r2SCAN+rVV10 run on monoclinic K2FeGe3Se8 in No. 4 finished: local spin moment on Fe = 3.31 μB
revPBE+D3 run on Fe3Al in Fm-3m finished: local spin moment on Fe = 2.37 μB; vs expt.: ordered moment 2.14 μB (ordered bcc, for Fe, Fe site with eight Fe neighbours)
B3LYP run on hexagonal FeGe finished: local spin moment on Fe = 2.85 μB; vs expt.: ordered moment 1.7 μB (hexagonal, for Fe, neutron diffraction)
r2SCAN+rVV10 run on DyFeO3 orthoferrite (remark: 4f moments left out) finished: local spin moment on Fe = 3.79 μB
rVV10 run on cubic Fe-Co-Ga compound Fe2CoGa in No. 216 finished: local spin moment on Fe = 2.52 μB, local spin moment on Co = 1.11 μB
rev-vdW-DF2 run on orthorhombic iron aluminum silicide (Fe3Al2Si4) in No. 63 finished: local spin moment on Fe = 0.00 μB
BEEF-vdW run on bcc Fe in Im-3m finished: local spin moment on Fe = 2.39 μB; vs expt.: ordered moment 2.2 μB (for Fe, neutron scattering)
r²SCAN run on tetragonal iron germanide (FeGe2) in No. 140 finished: local spin moment on Fe = 2.10 μB; vs expt.: ordered moment 1 μB (for Fe, 4.2 K, approximate)
r2SCAN+U+rVV10 run on double perovskite Cs2NaFeCl6 in No. 225 finished: local spin moment on Fe = 4.09 μB; vs expt.: ordered moment 3.4 μB (for Fe, 1.5 K, neutron powder diffraction)
revTPSS run on gillespite (BaFeSi4O10) finished: local spin moment on Fe = 3.34 μB
revTPSS run on tetragonal Fe2B finished: local spin moment on Fe = 1.95 μB; vs expt.: ordered moment 1.9 μB (tetragonal CuAl2-type, for Fe)
r2SCAN+U run on NaFeO2 in Pna21 finished: local spin moment on Fe = 3.70 μB; vs expt.: ordered moment 4.2 μB (β, for Fe, 290 K)
B3LYP run on rhombohedral lutetium iron oxide (LuFe2O4) in No. 166 finished: local spin moment on Fe = 3.65 μB
vdW-DF2 run on cubic Fe-Al compound FeAl in No. 221 finished: local spin moment on Fe = 0.68 μB; vs expt.: ordered moment 0 μB (for Fe)
revTPSS run on calcite-type FeBO3 finished: local spin moment on Fe = 3.79 μB; vs expt.: ordered moment 4.7 μB (for Fe, 77 K)
revPBE+D3 run on mullite-type Bi2Fe4O9 (remark: D3 may have made this false) finished: local spin moment on Fe = 3.56 μB, local spin moment on O = 0.17 μB; vs expt.: ordered moment 3.73 μB (single crystal, for Fe, 15 K, single-crystal neutron diffraction)